Calculated properties

[DFT-r2SCAN] tetragonal Al₃Fe₄Si (P4/mmm): ΔHf = -0.2 eV per atom
[DFT-PBEsol] orthorhombic CoHf₃ (Cmcm), (010) surface plane, NSP calculation: surface energy γ = 1.8 J/m²
[DFT-r2SCAN] monoclinic Pd₅B (P2₁/c), hydrogen at an interstitial site: interstitial hydrogen binding energy = 0.13 eV, ΔV on adding one H atom = 3.8 Å3, H-induced change in net cell magnetic moment (one atom added) = 0.00 μB
[DFT-r2SCAN] Mg23Al30 (R-3), (10-11) surface (remark: on (10−11), next to Al and Mg): Ea(H₂(g) dissociative adsorption, r2SCAN) = 0.607 eV, E_ads(dissociated H₂, adjacent fragments, r2SCAN) = -0.12 eV, r2SCAN transition-state energy for H₂ dissociation = 0.61 eV
[the study of a defect (r²SCAN, against HSE06's band edges)] MgF2 (Pa-3), N on F's site: formation energy of the defect with the Fermi level at mid-gap, under growth conditions that favour it = 5.45 eV
[DFT-r2SCAN] cubic In₂Ru (Fm-3m), (331) surface plane: WF = 4.3 eV
[r²SCAN+rVV10] orthorhombic ordered MgSe₀.₈S₀.₂ (Immm): calculated band-gap energy = 2.5 eV
[r²SCAN+rVV10] tetragonal lanthanum silver oxysulfide (P4/nmm): surface energy of the most stable (001) termination = 1.049 J/m²
[DFT-r2SCAN] TbMgGa (P-62m), (10-10) surface (remark: on the TbMgGa side of (10−10), next to Ga, Mg and Tb): E_ads(dissociated H₂, adjacent fragments, r2SCAN) = -1.68 eV
[HSE06, as a correction to r²SCAN+rVV10] boron subarsenide (B₆As), (10-11) surface plane (remark: about 0.5 eV less on a face of like energy): IP (HSE06, most stable facet) = 7.03 eV, depth of the HSE06 conduction band minimum below the vacuum level = 3.62 eV
[DFT-r2SCAN] tetragonal Hg₃Ti₅ (P4/mmm), (001) surface plane: H adsorption energy (r2SCAN) = -0.90 eV
[DFT-r2SCAN] Sc6Co5 (I4/mmm): current spin polarization (I_maj − I_min)/(I_maj + I_min) = 64 %, ωp,min over all directions = 3.03 eV, free-carrier plasma frequency along the direction where it is highest = 3.90 eV, ρλ product = 19.2 10⁻¹⁶ Ω m², ρλ figure of merit along the optimum axis = 16.0 10⁻¹⁶ Ω m², ρλ along the worst axis = 32.1 10⁻¹⁶ Ω m²
[the study of a defect (r²SCAN+rVV10, along one configuration coordinate)] monoclinic InHg₂AgS₄ (Cm), gold-on-indium substitution: full width at half-maximum (FWHM) of the defect-related PL band at 300 K = 0.27 eV, Huang–Rhys parameter S of the defect center = 11.8
[RPBE] tetragonal BiHf₂ (I4/mmm), (001) surface plane (remark: relaxed again to a volume 8% larger than its try's): ΔE_H (RPBE) = 0.08 eV, ΔE_N (RPBE) = -0.40 eV, RPBE adsorption energy of H relative to that of N = 0.48 eV
[DFT-r2SCAN] BaPdP2O7 (P-1): bulk modulus B = 40 GPa
[DFT-HSE06] orthorhombic In₂Ba₅I₂ (Cmce): calculated Eg^dir = 0.19 eV, calculated band gap with SOC = 0.17 eV
[DFT-r2SCAN] orthorhombic Rh₄La₃P₄ (Immm): magnetization M = 0.0 Bohr magnetons per atom
[r²SCAN+rVV10] monoclinic InCd₂AgS₄ (Cm), (010) surface plane (remark: about 0.8 eV less on a face of like energy): semilocal electron affinity χ = E_vac − EC = 4.97 eV, E_vac − E_VBM (semilocal DFT) = 5.61 eV
[r²SCAN+rVV10] stillwellite-type lanthanum borogermanate (P3₁), (11-20) surface plane: surface energy γ = 1.0 J/m²
[DFT-r2SCAN] monoclinic BiKGeS₄ (P2₁/c): D_calc = 3.91 g/cm^3, E_compound − E_competing phases = -12 meV atom⁻¹, crystal binding energy relative to isolated atoms = 3.42 eV per atom [experiment: BiKGeS4 (monoclinic): density 4.045 g/cm³ (calculated from X-ray cell)]
[DFT-r2SCAN] monoclinic CuPtHf₂ (P2₁/m): D_calc = 14.33 g/cm^3, E_compound − E_competing phases = 3 meV atom⁻¹, crystal binding energy relative to isolated atoms = 6.27 eV per atom, density of states at the Fermi level = 0.57 per eV per atom
[DFT-r2SCAN] monoclinic TlC₄N₄H₂ (C2/c): D_calc = 3.67 g/cm^3, E_compound − E_competing phases = 240 meV atom⁻¹, crystal binding energy relative to isolated atoms = 4.98 eV per atom
[DFT-r2SCAN] cubic Ga₂₆MoAs₂₇ (F-43m): D_calc = 5.30 g/cm^3, E_compound − E_competing phases = 45 meV atom⁻¹, crystal binding energy relative to isolated atoms = 3.31 eV per atom, density of states at the Fermi level = 0.00 per eV per atom
[r²SCAN+U] cubic Cr₂Ca₃Si₃O₁₂ (Ia-3d): D_calc = 3.84 g/cm^3, E_compound − E_competing phases = -31 meV atom⁻¹ [experiment: density 3.9 g/cm³ (garnet (uvarovite), pure synthetic)]
[DFT-r2SCAN] tetragonal ordered Fe₃Sn₀.₅Ge₀.₅ (P4/mmm): cell volume per atom = 13 Å³ per atom
[r²SCAN+rVV10] rhombohedral Sn₂SrP₂ (R-3m), (0001) surface plane: surface energy γ = 0.3 J/m²
[DFT-r2SCAN] tetragonal Ga₅CoHf (P4/mmm): bulk modulus B = 122 GPa
[r²SCAN+rVV10] monoclinic Ag₃KTe₂ (C2/m): cell volume per atom = 27 Å³ per atom [experiment: volume 27.66 Å³/atom (diffraction)]
[DFT-HSE06] orthorhombic rubidium pentafluoroaluminate (Pnma): calculated Eg^dir = 9.06 eV
[DFT-HSE06] rhombohedral Y₂₄La₇PbO₄₈ (R-3): D_calc = 5.43 g/cm^3, E_compound − E_competing phases = 38 meV atom⁻¹
[DFT-r2SCAN] cubic In₄Pt₄K₃ (I-43m): bulk modulus B = 68 GPa
[r²SCAN+U] trigonal Nb₁₈OsTi₅O₃₆ (P3): bulk modulus B = 157 GPa